First-principles data

When Cu2SiS3 (Cc) is measured, the band gap is 2.56 eV (powder). Within evGW0@r²SCAN, monoclinic Cu2SiS3 (space group Cc) is found to have a computed E_g (direct) of 2.106 eV.

Within MACE-MPA-0 (machine-learned potential), hexagonal RbBaSb (space group P63/mmc) is found to have a lowest optical phonon frequency at Γ (imaginary shown as negative) of 45.44 cm-1.

two-layer pseudowollastonite (calcium metasilicate) (space group C2/c) (under biaxial strain of +2% in the (001) plane) was studied in GGA-PBEsol, where its strain-induced change in total energy equals 3.488 meV atom⁻¹ and its mean in-plane stress σ_∥ (positive = tensile) equals 2.078 GPa.

Ni2CuZn4 (space group I4/mmm) was studied in r²SCAN, where its heat of formation equals -0.1 eV atom⁻¹.